Calculated properties

We ran PBEsol on AlGa (Cmcm) (remark: without LO-TO splitting) and found that its highest phonon wavenumber at q = 0 (without LO–TO splitting) is 274 cm⁻¹. When urea (CH4N2O) (at 6 GPa) is calculated with LDA (remark: without LO-TO splitting), the highest phonon wavenumber at q = 0 (without LO–TO splitting) is 3375 cm⁻¹. As measured, CH4N2O (P-421m) has a highest zone-centre phonon of 3453 cm⁻¹ (film, FTIR transmission). We ran LDA on InGeSb (R3m) (remark: without LO-TO splitting) and found that its highest phonon wavenumber at q = 0 (without LO–TO splitting) is 165 cm⁻¹. When CdHgSTe (R3m) (+2% (0001) biaxial strain) is calculated with PBEsol (remark: without LO-TO splitting), the highest phonon wavenumber at q = 0 (without LO–TO splitting) is 255 cm⁻¹. When ZnSnCd3Te5 (R3m) is calculated with PET-OMat-S (machine-learned potential) (remark: without LO-TO splitting), the highest phonon wavenumber at q = 0 (without LO–TO splitting) is 137 cm⁻¹. When TaCoNiAl5 (Pmm2) is calculated with HSE06 (remark: without LO-TO splitting), the highest phonon wavenumber at q = 0 (without LO–TO splitting) is 426 cm⁻¹. We ran MACE-MPA-0 (machine-learned potential) on CoVTa (P4/nbm) (remark: without LO-TO splitting) and found that its highest phonon wavenumber at q = 0 (without LO–TO splitting) is 258 cm⁻¹. When Zn2Ni4Y2La (C2/m) is calculated with MACE-MPA-0 (machine-learned potential) (remark: without LO-TO splitting), the highest phonon wavenumber at q = 0 (without LO–TO splitting) is 229 cm⁻¹. We ran PET-OMat-S (machine-learned potential) on BaSiTe3 (C2/m) (remark: without LO-TO splitting) and found that its highest phonon wavenumber at q = 0 (without LO–TO splitting) is 373 cm⁻¹. When Mn3Co4 (R-3m) is calculated with SevenNet-l3i5 (machine-learned potential) (remark: without LO-TO splitting), the highest phonon wavenumber at q = 0 (without LO–TO splitting) is 450 cm⁻¹. When MnCoO2F2 (Cmmm) is calculated with rVV10 (remark: not the ground state; without LO-TO splitting), the highest phonon wavenumber at q = 0 (without LO–TO splitting) is 653 cm⁻¹. When C6H10Cl4N4Sn (P-1) is calculated with rVV10 (remark: without LO-TO splitting), the highest phonon wavenumber at q = 0 (without LO–TO splitting) is 3211 cm⁻¹. When ZnFeBa2N (P4/mmm) is calculated with HSE06 (remark: not the ground state; doubtful; without LO-TO splitting), the highest phonon wavenumber at q = 0 (without LO–TO splitting) is 661 cm⁻¹. When C8O4Te2 (Pnnm) (+3% biaxial strain in the (001) plane) is calculated with r2SCAN+D3(BJ) (remark: without LO-TO splitting), the highest phonon wavenumber at q = 0 (without LO–TO splitting) is 1828 cm⁻¹. When Sn3N4 (Pnma) is calculated with PBEsol (remark: without LO-TO splitting), the highest phonon wavenumber at q = 0 (without LO–TO splitting) is 717 cm⁻¹. We ran PBEsol on LuPo (P6_3/mmc) (remark: without LO-TO splitting) and found that its highest phonon wavenumber at q = 0 (without LO–TO splitting) is 129 cm⁻¹.